r²SCAN run on GaAl2As2Bi in No. 8 finished: calculated min. direct gap = 0.563 eV
r²SCAN run on Zn2Ca3Eu in No. 99 finished: compression modulus = 25 GPa
PET-OMAD-S (machine-learned potential) run on BiLiCa in No. 139 (remark: without LO-TO splitting) finished: highest Γ-point phonon frequency = 289 cm-1
r²SCAN run on NbLi3Se2Te2 in No. 35 finished: mass per unit volume = 3.270 g cm⁻³, mean nearest-neighbor separation = 2.532 Å, unit-cell parameter a = 8.786 Å, mean bond length between the Li site and its 4 nearest neighbours = 2.717 Å
r2SCAN+rVV10 run on Sn2Ru3Si in No. 65 finished: volume per atom = 15 Å3/atom
r2SCAN+D3(BJ) run on CsRb2NbSe3Te in Cm finished: volume per atom = 39 Å3/atom
OFR2 run on Ir4YCa in No. 216 finished: density of states N(E) averaged over approximately E_F ± 0.2 eV = 0.882 states/eV per atom
HISS run on L12 InPt3 finished: calculated band-gap energy = 0.0 eV; vs observed: band gap 0 eV (Cu3Au type, a metal, no gap)
DFT-LDA run on MoW2Ta2 in No. 107 finished: density of states N(E) averaged over approximately E_F ± 0.2 eV = 0.510 states/eV per atom
HSE run on NiCoTa in No. 74 finished: ΔE_f = 0.1 eV/atom
MS2 run on Nb2CN in Cmc21 finished: volume per atom = 11 Å3/atom
DFT-LDA run on CdTlNaS2 in No. 12 finished: calculated band-gap energy = 1.1 eV
MACE-MPA-0 (machine-learned potential) run on PtMo3Nb4 in No. 47 finished: volume per atom = 17 Å3/atom
r²SCAN run on Cd2MgCaO4 in No. 65 finished: electron effective mass m* = 0.22 mₑ
r²SCAN run on TaNb3C2As2 in P3m1 finished: lowest zone-center optical phonon frequency (negative if imaginary) = 101.0 cm-1
r²SCAN run on Ga3AgSr in No. 107 finished: ΔE_f = -0.4 eV/atom
DFT-LDA run on Ga2Zr6P in No. 189 (remark: doubtful: it includes the strain energy of another functional's geometry) finished: ΔE_f = -0.8 eV/atom
r²SCAN run on β-Co2As2O7 in No. 12 finished: volume per atom = 12 Å3/atom; vs observed: Co2As2O7 (P-1): volume 11.81 Å³/atom (295 K, diffraction)
HSE run on Sc6O in P-31m, at 2 GPa finished: density of states N(E) averaged over approximately E_F ± 0.2 eV = 1.053 states/eV per atom
HSE run on Ba2Ni3 in P-3m1 finished: compression modulus = 29 GPa
GGA-PBEsol run on RhIrLa in No. 74 finished: volume per atom = 18 Å3/atom
PET-MAD-S 1.6 (machine-learned potential) run on Cu3AsSe3S in No. 160 (remark: without LO-TO splitting) finished: highest Γ-point phonon frequency = 294 cm-1
r²SCAN run on VTi2SiC4 in P3m1 finished: lowest zone-center optical phonon frequency (negative if imaginary) = 97.42 cm-1
PET-OMat-S (machine-learned potential) run on VMgO3 in No. 63, -0.8% (100) biaxial strain (remark: without LO-TO splitting) finished: highest Γ-point phonon frequency = 964 cm-1